Calculated properties

Formula & Symmetry & System & Theory & Volume [Å³/atom] & measured \\
\hline
SnGe12Si & R3m & at 2 GPa & r2SCAN & 22.9 & - \\
hexagonal Zr$_2$TeSe & P$\bar{6}$m2, No. 187 & - & r2SCAN & 22.0 & - \\
Ba2PdLi3Ga4 & P-4m2 & - & r2SCAN & 23.3 & - \\
Rh3Ir & P63/mmc & - & PBEsol & 13.7 & - \\
tetragonal Pt$_2$Si & - & biaxially strained by +3.6% in the (100) plane & PBEsol & 15.7 & unstrained Pt2Si (I4/mmm): volume = 15.49 Å³/atom (diffraction) \\
hexagonal Co$_5$Al & P$\bar{6}$2m, No. 189 & biaxially strained by -1% in the (0001) plane & EAM (force field) & 10.6 & - \\
rhombohedral Cd$_5$Hg$_2$Te$_7$ & R3m, No. 160 & biaxially strained by +3% in the (0001) plane & PET-MAD-S 1.6 (machine-learned potential) & 36.6 & - \\
tetragonal ZrSeS & P$\bar{4}$m2, No. 115 & +1% strain applied along the [100] axis & PET-MAD-S 1.6 (machine-learned potential) & 25.4 & - \\